r²SCAN+rVV10 gives one CH4 molecule in organosilicate glass (SiCOH) with one methyl group to three Si (modelled as Si30C10O55H30) (at one cell's bottleneck, centred 1.53 Å from the nearest atom of the undisturbed glass, closest contact H to H 2.12 Å, at the transition state) (remark: the glass is a bond-switching model; a lower path may be missing) a 7th highest harmonic frequency of the guest (host atoms fixed) of 1340 cm^-1, a 8th highest harmonic frequency of the guest (host atoms fixed) of 1320 cm^-1, a 9th highest harmonic frequency of the guest (host atoms fixed) of 1320 cm^-1, a 10th highest harmonic frequency of the guest (host atoms fixed) of 360 cm^-1, a 11th highest harmonic frequency of the guest (host atoms fixed) of 280 cm^-1 and a 12th highest harmonic frequency of the guest (host atoms fixed) of 250 cm^-1.
B2GP-PLYP-D3(BJ)//ωB97X-D3(BJ) predicts that the gas-phase dissociation BF3(OMe2) → BF2(OMe2) + F (remark: not checked against measurements) has a bond cleavage energy at 0 K of 7.36 eV.
LDA gives the Ruddlesden-Popper form of Ba3Ti2O7 (monodomain epitaxial (001) film, misfit strain -2%, I4/mmm symmetry, a ≤ b in the ideal RP setting, at 0 K and constant strain) (remark: the same calculation in r2SCAN+rVV10 missed its lab check) a lowest principal static dielectric constant of 33.4, a principal static dielectric constant ε_2 (ε_1 ≤ ε_2 ≤ ε_3) of 87.3 and a static dielectric constant ε_s (largest principal component) of 88.8.
PBEsol on HSE06 geometries gives the complex formed by As at a substitutional site and N in an interstitial position (As_Si–N_i) in c-elemental silicon (charge +1, spin 1/2, about C1 symmetry, nucleus: As with 4 Si at 2.40 to 2.42 Å, part of the defect, 4.57 Å from the atom with the most spin) (remark: this charge is never the stable one; rough, as it's sensitive to the k-mesh; the isotropic part lacks core polarization; in a test radical the isotropic part was over 25% off the all-electron value) a ⁷⁵As isotropic hyperfine coupling constant a_iso of -1.10 MHz and an axial hyperfine interaction parameter b for ⁷⁵As (where A∥ = a + 2b) of 2.07 MHz.
transition-state theory on optB88-vdW//r²SCAN+rVV10 predicts that the reaction Ru(tmm)(CO)3 → Ru(tmm)(CO)2* + CO (Ru(tmm)(CO)3 = tricarbonyl(trimethylenemethane)ruthenium) at a full inhibitor layer of pivalic acid (bound by tBuCOOH + OH* → C5H9O2* + H2O; 0.7 per nm²) on methylated amorphous SiO2 (a model of SiOCH), with 2.8 Si-CH3 and 1.4 OH per nm² (1.45 nm² cell, gas at 10 Pa) (remark: not checked against measurements; a spectator ligand has slipped on or left its metal; from a constrained structure, not a true saddle; one patch of a glass that a learned potential made; the constraint may raise the top; the slab may have a lower form; the true top may be higher; with estimated vibrations) has a lg(r_net / s⁻¹) per site, competing pathways excluded, T = 150 °C of -18.7, a lg(r_net / s⁻¹) per site, competing pathways excluded, T = 250 °C of -15.2 and a lg(r_net / s⁻¹) per site, competing pathways excluded, T = 350 °C of -12.9.
HSE06 gives a Cr-on-Ga substitution (CrGa) in InGaZnO4 (indium gallium zinc oxide) (space group P2/m) (Ga and Zn ordered in rows, charge +1, spin 1, about Cs symmetry, nucleus: Zn with 4 O at 1.96 to 2.01 Å, 3.23 Å from the atom with the most spin, mean of 2 alike) (remark: the isotropic part lacks core polarization) an isotropic hyperfine coupling constant of ⁶⁷Zn of 2.80 MHz and a ⁶⁷Zn dipolar hyperfine coupling T (A∥ = a_iso + 2T) of 0.21 MHz.
CCSD(T)//ωB97X-D3(BJ) gives the electron-induced ion-pair dissociation of gaseous BCl3(AsH3) into AsH3⁺ and BCl3⁻ (remark: not checked against measurements) a reaction threshold energy from thermochemistry at 0 K of 9.12 eV.
PBEsol on rescaled r²SCAN geometries gives a suspended (111)-oriented film, 1.18 nm in thickness, of Al3Sc (scandium trialuminide) (space group Pm-3m) (5 atomic layers thick, top surface covered by an ordered nitrogen overlayer at 3.5 atoms nm⁻², T = 300 K, current ∥ [10-1]) (remark: not checked against measurements) a ballistic electrical conductance per unit transverse length of 4.60 G₀/nm, a specific ballistic conductance G_b/A of 0.303 ×10¹⁵ S/m², a bulk-normalized ballistic conductance per area of 0.526, a bulk-normalized conductivity (CRTA, same τ as bulk) of 0.254 and a fraction of the adsorbate-free film's ballistic conductance along the same lattice direction of 0.868.
PBEsol ΔSCF on r²SCAN+rVV10 geometries predicts that a Cl atom (bonded to Zr of the surface; accepting an H bond from O) of reacted SiHCl3 (split into Cl2HSi (on O and Zr) and Cl (on Zr)) on hydroxyl-covered monoclinic ZrO2(-111) with a bridging OH density of 4.5 × 10¹⁴ cm⁻² (adsorbed at an areal density of 0.75/nm²) (remark: not checked against measurements; other products may be lower) has a Cl 2p3/2 BE shift (reference: Cl attached to Si in SiHCl3 vapor) of -3.45 eV.
RPBE//r²SCAN+rVV10 predicts that the etch step *Ga + *NH2 + HCl(g) → *Ga-Cl + NH3(g) (HCl turning NH2 into NH3; once the site has reacted with 2 HCl) on bare (10-10)-oriented GaN substrate (0.99 nm² slab model) (remark: not checked against measurements) has an energy of the separated products relative to the separated reactants of 0.12 eV.
HSE06 gives an As-on-N substitution (AsN) in β-trisilicon tetranitride (charge -1, spin 1/2, on the N site with 3 Si at a mean 1.74 Å, about C1 symmetry, nucleus: Si with 4 N at 1.71 to 1.74 Å, 3.2 Å from the atom with the most spin) (remark: this charge is never the stable one; the isotropic part lacks core polarization) an eigenvalue of A(²⁹Si) closest to zero of -110 MHz, an intermediate-magnitude principal value of the ²⁹Si hyperfine tensor of -111 MHz and a ²⁹Si principal hyperfine coupling constant of largest magnitude of -131 MHz.
rev-vdW-DF2 gives an adlayer of Cp on Mo/N-terminated β-Mo2N(001) (1.08 nm² cell) (remark: a forced packing, past saturation; the program warned about an electronic state) a work function at an adsorbate density of 5.6 nm⁻² of 4.05 eV and a mean Bader charge per adsorbate at 5.6 per nm² of -0.48 e.
Experimentally, CaCuP (P63/mmc) has a = 4.056, c = 7.805 Å (powder XRD). r2SCAN gives CaCuP (space group P6_3/mmc) a unit cell dimension a of 4.010 Å and a c lattice constant of 7.894 Å.
optB88-vdW on rev-vdW-DF2 geometries predicts that an ordered monolayer of the carboxylic acid C11H5F17O2 (R-COOH → RCOO* + ½ H2, R = 1H,1H,2H,2H-perfluorodecyl) on clean Mo(110) single-crystal surface (coverage 2.38 molecules nm⁻², 1 per surface cell) (remark: not checked against measurements; a carboxylate has bent over, and binds through its carbon too) has an energy of reaction per attached molecule starting from the unfunctionalised substrate and the gas (negative if downhill) of -3.47 eV.
LC-ωPBE-D3(BJ)/SMD//B3LYP-D4 gives Si-N bond breaking by OH⁻ (aqueous, SiO_xN_y cluster model Si(OSiH3)(NH2)2-NHSiH3) (plus 3 explicit H2O, etchant conc. 1 M, proceeding associatively) (remark: this method missed its lab check; the change with temperature is unreliable; ωB97M-V's Si-N barriers are far below those from measured etch rates) a log10 of the per-bond transition state theory rate in s⁻¹ at 80 °C in 1 M etchant of 2.1.
rev-vdW-DF2 predicts that Ru(tmm) adsorbed on Ru(0001) (tmm: trimethylenemethane) (remark: this method missed its lab check) has a ΔE_f (vs. Ru(s), CH4(g), H2(g)) of 3.75 eV.
transition-state theory on rev-vdW-DF2//r²SCAN+rVV10 predicts that the reaction PhSH → SPh* + H* (by S-H scission, on the surface's metal atoms; PhSH = benzenethiol) on bare TiN(100) (1.16 nm² cell, gas at 10 Pa) (remark: this method missed its lab check on sticking probabilities; a structure isn't fully relaxed; assumes that the H is carried off; with estimated vibrations) has a lg(r_net / s⁻¹) per site, competing pathways excluded, T = 150 °C of 4.4, a lg(r_net / s⁻¹) per site, competing pathways excluded, T = 250 °C of 4.3, a lg(r_net / s⁻¹) per site, competing pathways excluded, T = 350 °C of 4.2 and a lg(r_net / s⁻¹) per site, competing pathways excluded, T = 450 °C of 3.9.
PW6B95-D3(BJ)//ωB97X-D3(BJ) gives the pre-reactive complex for gas-phase ligand exchange between MoCl5 and AlH(CH3)2 to form MoHCl4 and Al(CH3)2Cl (doublet state) (remark: not checked against measurements) a H_rel (298 K, separated reactants as zero) of -46.8 kJ mol⁻¹.
RPBE//rev-vdW-DF2 predicts that the dissociation of adsorbed CH2CCH2 into adsorbed CH2CCH and H on the Al/Rh-terminated RhAl(110) surface has an energy barrier for the surface reaction from the adsorbed initial state of 0.77 eV and a saddle-point energy with respect to the gaseous reactant of 0.12 eV.
PBEsol predicts that tetragonal (P42/nmc) HfO2 with Y on 6.25% of the cation sites and Nb on 6.25% of the cation sites (stress-free, one quasi-random Hf28Y2Nb2O64 cell) (remark: the same calculation in r2SCAN+rVV10 missed its lab check) has an energy above the polar orthorhombic phase (Pca2_1) of 48.4 meV per formula unit.
transition-state theory on ωB97M-V//PBE0-D3(BJ) gives the gas-phase reaction AlMe2(OMe) → AlHMe2 + HCHO (remark: not checked against measurements; the saddle lies below the separated products) a log10 k∞ (s⁻¹) at 200 °C of -8.4, a log10 k∞ (s⁻¹) at 300 °C of -4.6 and a log10 k∞ (s⁻¹) at 400 °C of -1.9.
r²SCAN+rVV10 with HSE06 band edges predicts that an Er-on-Ga substitution (ErGa) in zinc-blende gallium(III) antimonide (chemical potentials referenced to the elemental phases) (remark: an unsure finite-size correction; the guest's 4f shell is frozen; not checked against measurements) has a formation energy with the Fermi level at midgap of -0.02 eV and a most stable charge state with the Fermi level at midgap of 0.00 e.
RPBE ΔSCF on r²SCAN+rVV10 geometries gives a Cl atom (bonded to As; one of 2 alike) of intact adsorbed AsCl3 on uncovered (111) face of copper (adsorbed at an areal density of 1.14/nm²) (remark: its lab check passed, but had no case like this; at best metastable, as a reacted form is lower) a Cl 2p3/2 core-electron binding energy (CEBE) from E_F on a scale anchored to one measured line of 198.31 eV.
HSE06 on r²SCAN+rVV10 geometries gives polar o-ZrO2 with 3.12% of the cations replaced by Sr and 1.56% of the O sites left vacant as compensation (+3% biaxially strained (001) film, disorder represented by a single Zr31SrO63 SQS, concerted polarization flip, polar and spacer layers exchanging roles) a calculated E_gap (at the transition state) of 5.05 eV.